P substituting for Se (site 2 of 9) in a sheet of HfSn4SSe9 (1 in 18) was studied in GGA-PBEsol (remark: doubtful), where its net spin magnetic moment per cell equals 0.324 μ_B and its maximum local spin moment equals 0.091 μ_B.
A neutral In monovacancy (V_In) (site 2 of 3) in indium gallium aluminum arsenide In3Ga2Al3As8 (space group Cm) (calculated in a cell of 48 atoms) was studied in mBEEF, where its calculated maximum bandgap in the neighbourhood of the Fermi energy equals 0.747 eV and its calculated occupied-unoccupied gap equals 0.000 eV.
Within GGA-PBEsol, K2SCl4Br2 (space group I4/m) (remark: without LO-TO splitting) is found to have a highest-frequency Γ mode without LO–TO splitting of 346 1/cm.
Within TM, a Sn-on-Ge substitution (Sn_Ge) in CoNi3GeSi3 (space group R3) (on 1 of 4 sublattice sites) is found to have a density of states N(E) averaged over approximately EF ± 0.4 eV of 0.362 states/eV per atom.
Within r²SCAN, a (001)-oriented Cu2HfSSe2 surface (space group C2/m) (t_film = 13.3 Å) is found to have a conduction band minimum below the vacuum level of 3.84 eV.
Within PET-MAD-S 1.6 (machine-learned potential), the barium indium arsenide Ba3In2As4 (space group C2/m) is found to have a bulk elastic modulus of 32 GPa.
A neutral Au monovacancy (V_Au) (next to 6 Au and 8 Zn) in NiAu4Zn3 intermetallic (space group P4/mmm) (calculated in a cell of 32 atoms) was studied in WC, where its density of states N(E) averaged over approximately EF ± 0.4 eV equals 0.469 states/eV per atom.
Within optPBE-vdW, the (110) surface of MnFeAl2 (space group Fm-3m) (8.2 Å film) is found to have a vacuum work function of 4.66 eV.
Within r²SCAN, CaMgAl intermetallic (space group P-62m) is found to have a density of states N(E) averaged over approximately EF ± 0.4 eV of 0.487 states/eV per atom.
A N-on-O substitution (N_O) (next to 2 Zr) in barium zirconium tantalum oxide Ba3Zr2TaO9 (space group P-3m1) (on 1 of 18 sublattice sites) was studied in GGA-PBEsol, where its energy of substitution equals 2.94 eV.
Fr3Bi intermetallic (space group Fm-3m) was studied in r2SCAN+SOC (remark: doubtful: it includes the strain energy of another functional's geometry), where its formation enthalpy equals -0.43 eV/atom.
A (10-10)-oriented surface of strontium yttrium sulfide Sr2YS3 (space group P-3m1) (t_film = 10.5 Å) was studied in r2SCAN+D3(BJ), where its specific surface energy equals 1.12 J/m^2.
Within HSE06, a Rh-on-Fe substitution (Rh_Fe) in FeSi4P4 (space group P1) (on 1 of 4 sublattice sites) is found to have a calculated maximum bandgap in the neighbourhood of the Fermi energy of 1.803 eV and a calculated occupied-unoccupied gap of 0.000 eV. When undoped FeSi4P4 (P1) is measured, the band gap is 1.18 eV (powder, diffuse reflectance).
Within GGA-PBEsol, a (110)-oriented surface of Ca4Mg intermetallic (space group P-421c) (t_film = 19.9 Å) is found to have a vacuum work function of 2.69 eV.
Within MACE-MPA-0 (machine-learned potential), LaGd3Cd12 intermetallic (space group P-6m2) is found to have a formation enthalpy of -0.30 eV/atom.
Within r2SCAN+SOC, MgAu5Bi intermetallic (space group P4/mmm) is found to have a density of states N(E) averaged over approximately EF ± 0.4 eV of 0.338 states/eV per atom.
Within GGA-PBEsol, the (110) surface of CoAgAl2 (space group Fm-3m) (4.2 Å film) is found to have a density of states N(E) averaged over approximately EF ± 0.2 eV of 0.863 states/eV per atom.
Within GGA-PBEsol, the scandium hafnium nitride Sc5HfN6 (space group C2/m) is found to have a Debye temperature from elastic constants of 793.5 K.
A (11-20)-oriented surface of CaMgAu2 intermetallic (space group R-3m) (t_film = 4.7 Å) was studied in r2SCAN+SOC, where its vacuum work function equals 2.99 eV.
Within PBEsol+DMFT, a (110)-oriented surface of MoMn2Ga intermetallic (space group Fm-3m) (t_film = 8.2 Å) is found to have a largest persistent d-electron local moment in the paramagnet of 3.425 μ_B and a maximum short-time (τ = 0) d-shell moment of 3.610 μ_B.
a (10-10)-oriented CsK2At3 surface (space group P-3m1) (t_film = 9.0 Å) was studied in MS-PBEl, where its ionisation energy equals 4.53 eV.
Within HSE06, Sn substituting for Bi in a sheet of BiSb3S3Te3 (1 in 4) is found to have a conduction band minimum below the vacuum level of 5.01 eV.
Within GGA-PBEsol, Sn6Se3S2 (space group C2/m) is found to have a density of states N(E) averaged over approximately EF ± 0.4 eV of 0.328 states/eV per atom.
the sodium hafnium iodide Na2HfI6 (space group R-3) was studied in r²SCAN, where its harmonic average of the effective mass of holes over crystal directions equals 0.777 m₀.
Within HSE06, a Ga-on-Al substitution (Ga_Al) (site 2 of 3) in Al3B2P5 (space group R3m) (on 1 of 9 sublattice sites) (remark: doubtful: it includes the strain energy of another functional's geometry) is found to have an energy of substitution of 0.32 eV.
Cd6HgS5Se2 (space group R3m) was studied in HSE06, where its calculated maximum bandgap in the neighbourhood of the Fermi energy equals 0.997 eV and its calculated occupied-unoccupied gap equals 0.997 eV.
Within r²SCAN, the (100) surface of YMoN3 (space group Ama2) (3.7 Å film) is found to have a specific surface energy of 1.17 J/m^2.
Zn2Cr3O8 (space group C2/m) was studied in r²SCAN, where its cell parameter a equals 10.13 angstrom, its b-axis lattice constant equals 5.823 angstrom and its c lattice constant equals 4.965 angstrom.
Within HSE06, the (101) surface of Zr3Fe2Rh (space group P4/mmm) (12.0 Å film) is found to have a calculated Eg of 0.00 eV.
Within r²SCAN, an Ag-on-Ni substitution (Ag_Ni) in barium nickel oxide BaNiO3 (space group P63mc) (on 1 of 6 sublattice sites) (remark: doubtful) is found to have a net spin magnetic moment per cell of 1 μ_B and a maximum local spin moment of 0.335 μ_B.
A Co-on-Ti substitution (Co_Ti) (12-fold site) in titanium telluride Ti5Te4 (space group I4/m) (with 20% cobalt) was studied in PBEsol+DMFT, where its largest persistent d-electron local moment in the paramagnet equals 1.099 μ_B and its maximum short-time (τ = 0) d-shell moment equals 1.688 μ_B.
Within LDA, a neutral Hf monovacancy (V_Hf) (site 1 of 2) in hafnium tantalum aluminum carbide Hf4Ta2Al3C3 (space group C2/c) (calculated in a cell of 24 atoms) is found to have a density of states N(E) averaged over approximately EF ± 0.4 eV of 0.431 states/eV per atom.